With DFT (PBEsol), we obtain for AuNi3 (Imm2) a lattice constant a of 2.667 Å, a lattice constant b of 8.412 Å, a lattice constant c of 4.344 Å, a density of 12.71 g/cm³, a mean distance to the nearest neighbour of 2.482 Å and a shortest distance from Au to its first shell of neighbours of 2.537 Å. Calculations on o-HfO2 (Pca21) (-1% uniaxial strain along [100]) with DFT (PBEsol) yield a lattice constant a of 5.153 Å, a lattice constant b of 5.015 Å, a lattice constant c of 5.031 Å, a density of 10.75 g/cm³, a mean distance to the nearest neighbour of 2.055 Å and a shortest distance from Hf to its first shell of neighbours of 2.027 Å. In the lab, unstrained HfO2 (phase not stated) shows a density of 10.2 g/cm³. Calculations on RbSn2PCl6 (P4/mmm) with DFT (PBEsol) yield a lattice constant a of 5.286 Å, a lattice constant c of 10.78 Å, a density of 3.123 g/cm³ and a mean distance to the nearest neighbour of 2.867 Å. With DFT (PBE), we obtain for Co2HfSc (Fm-3m) a lattice constant a of 6.289 Å, a density of 9.114 g/cm³ and a mean distance to the nearest neighbour of 2.723 Å. Calculations on CsCl-type TiZn with DFT (PBEsol) yield a lattice constant a of 3.099 Å, a density of 6.316 g/cm³, a mean distance to the nearest neighbour of 2.684 Å and a shortest distance from Zn to another atom of 2.684 Å. Experimentally, it has a = 3.146 Å (B2 (CsCl type)). With DFT (PBEsol), we obtain for ordered Mg0.5Zn0.5O (P3m1) (-3.6% biaxial strain in the (0001) plane) a lattice constant a of 3.114 Å, a lattice constant c of 16.20 Å, a density of 4.455 g/cm³, a mean distance to the nearest neighbour of 1.945 Å, a shortest distance from Zn to its first shell of neighbours of 1.949 Å and a longest distance from Zn to its first shell of neighbours of 1.958 Å. With DFT (PBE), we obtain for C5GeSi4Sn2 (P3m1) (-1.5% biaxial strain in the (0001) plane) a lattice constant a of 3.330 Å, a lattice constant c of 17.23 Å, a density of 4.844 g/cm³, a mean distance to the nearest neighbour of 1.984 Å, a shortest distance from Si to its first shell of neighbours of 1.874 Å and a longest distance from Si to its first shell of neighbours of 2.016 Å. With DFT (LDA), we obtain for NbO5Ta (Pm) a lattice constant a of 3.800 Å, a lattice constant b of 3.819 Å, a lattice constant c of 6.710 Å, a density of 6.275 g/cm³, a mean distance to the nearest neighbour of 1.905 Å and a β of the conventional cell of 105.9 °. Calculations on In2GaAlO6 (R3) with DFT (PBEsol) yield a lattice constant a of 5.209 Å, a lattice constant c of 13.59 Å, a density of 6.588 g/cm³ and a mean distance to the nearest neighbour of 1.958 Å. Calculations on AlCuLa2 (P4/mmm) with DFT (PBE) yield a lattice constant a of 3.668 Å, a lattice constant c of 7.731 Å, a density of 5.880 g/cm³, a mean distance to the nearest neighbour of 3.215 Å, a shortest distance from La to its first shell of neighbours of 3.194 Å and a longest distance from La to its first shell of neighbours of 4.002 Å. With DFT (PBE), we obtain for CoCrFeSi (F-43m) (remark: doubtful) a lattice constant a of 5.657 Å, a density of 7.151 g/cm³, a mean distance to the nearest neighbour of 2.449 Å, a shortest distance from Si to its first shell of neighbours of 2.449 Å and a longest distance from Si to its first shell of neighbours of 2.449 Å. With PBE+D3(BJ), we obtain for Sb4STe5 (Pm) a lattice constant a of 7.277 Å, a lattice constant b of 4.209 Å, a lattice constant c of 10.17 Å, a density of 6.340 g/cm³, a mean distance to the nearest neighbour of 2.913 Å and a β of the conventional cell of 103.3 °. Calculations on T-La2CuO4 (I4/mmm) (+3% biaxial strain in the (001) plane) with DFT (PBE) yield a lattice constant a of 3.934 Å, a lattice constant c of 12.85 Å, a density of 6.770 g/cm³, a mean distance to the nearest neighbour of 2.137 Å, a shortest distance from Cu to its first shell of neighbours of 1.967 Å and a longest distance from Cu to its first shell of neighbours of 1.967 Å. When unstrained La2CuO4 (Cmce) is measured, the density is 7.03 g/cm³ (single crystal, annealed in N2). When unstrained La2CuO4 (tetragonal, I4/mmm) is measured, a = 3.81, c = 13.18 Å. With DFT (PBEsol), we obtain for CSi7 (P-43m) a lattice constant a of 5.162 Å, a density of 2.518 g/cm³, a mean distance to the nearest neighbour of 2.122 Å, a shortest distance from Si to its first shell of neighbours of 2.001 Å and a longest distance from Si to its first shell of neighbours of 2.324 Å. Calculations on Ga3AsSb2 (Imm2) (-0.5% uniaxial strain along [010]) with DFT (PBE) yield a lattice constant a of 4.295 Å, a lattice constant b of 12.80 Å, a lattice constant c of 6.064 Å, a density of 5.257 g/cm³, a mean distance to the nearest neighbour of 2.561 Å and a shortest distance from Ga to its first shell of neighbours of 2.493 Å. With DFT (PBE), we obtain for B2 TiRu (Pm-3m) a lattice constant a of 3.081 Å, a density of 8.458 g/cm³ and a mean distance to the nearest neighbour of 2.668 Å. In experiments on it, a = 3.07 Å (B2). Calculations on a freestanding sheet of HfS3SeSn (-2% uniaxial strain along a shortest lattice vector) with DFT (PBEsol) yield a lattice constant a of 7.108 Å, a lattice constant b of 12.86 Å, a mean distance to the nearest neighbour of 2.551 Å, a height between the outermost atoms of 3.319 Å, a shortest distance from Se to its first shell of neighbours of 2.646 Å and a longest distance from Se to its first shell of neighbours of 2.732 Å. With r2SCAN+rVV10, we obtain for Ge2BiGaTe5 (P3m1) (+1% uniaxial strain along [1-100]) a lattice constant a of 4.182 Å, a lattice constant c of 17.57 Å and a density of 6.695 g/cm³. Calculations on O9Ru2SnSr3 (P4/mmm) (+1% biaxial strain in the (110) plane) with DFT (PBE) yield a lattice constant a of 4.024 Å, a lattice constant c of 12.20 Å, a density of 6.119 g/cm³, a mean distance to the nearest neighbour of 2.164 Å, a shortest distance from Ru to its first shell of neighbours of 1.974 Å and a longest distance from Ru to its first shell of neighbours of 2.012 Å. Calculations on In2GeSiO7 (Cm) (-1.5% biaxial strain in the (100) plane) with DFT (PBE) yield a lattice constant a of 6.803 Å, a lattice constant b of 8.725 Å, a lattice constant c of 4.815 Å, a density of 5.256 g/cm³, a mean distance to the nearest neighbour of 1.768 Å and a shortest distance from In to its first shell of neighbours of 2.111 Å. Calculations on rhombohedral BaO3Ti (R3m) (+1% biaxial strain in the (0001) plane) with DFT (PBEsol) yield a lattice constant a of 5.706 Å, a lattice constant c of 6.924 Å, a density of 5.951 g/cm³, a mean distance to the nearest neighbour of 2.055 Å, a shortest distance from Ba to its first shell of neighbours of 2.767 Å and a longest distance from Ba to its first shell of neighbours of 2.907 Å. In the lab, unstrained BaO3Ti (R3m) shows a = 5.656, c = 6.953 Å (diffraction). In the lab, unstrained BaO3Ti (tetragonal, P4mm) shows a density of 6.08 g/cm³ (293 K). Calculations on CuMnSb (I-4m2) (+2% uniaxial strain along [001]) with DFT (PBEsol) yield a lattice constant a of 4.213 Å, a lattice constant c of 6.057 Å, a density of 7.421 g/cm³, a mean distance to the nearest neighbour of 2.594 Å, a shortest distance from Sb to its first shell of neighbours of 2.594 Å and a longest distance from Sb to its first shell of neighbours of 2.594 Å. With PBE+U, we obtain for Bi2FeNiO8 (Imm2) a lattice constant a of 6.801 Å, a lattice constant b of 6.861 Å and a lattice constant c of 6.451 Å. Calculations on cubic O4Ru with r2SCAN+D3(BJ) yield a lattice constant a of 8.344 Å, a density of 3.774 g/cm³, a mean distance to the nearest neighbour of 1.688 Å, a shortest distance from O to its first shell of neighbours of 1.688 Å and a longest distance from O to its first shell of neighbours of 1.689 Å. Experiment gives O4Ru (brown) a density of 3.29 g/cm³.